Simulation summary

HSE06+D3 gives Ag2GeTe2S [Cmc21] a theoretical E_gap of 0.85 eV.
In the lab, SnNb2O6 (C2/c) shows a band gap of 2.4 eV. hybrid DFT (HSE06) predicts that foordite SnNb2O6 has a theoretical E_gap of 2.45 eV.
hybrid DFT (HSE06) predicts that BaCu2ZrS4 [P2221] has a theoretical E_gap of 2.43 eV.
hybrid DFT (HSE06) gives KHg2AlS4 [I-42m] a theoretical E_gap of 0.86 eV.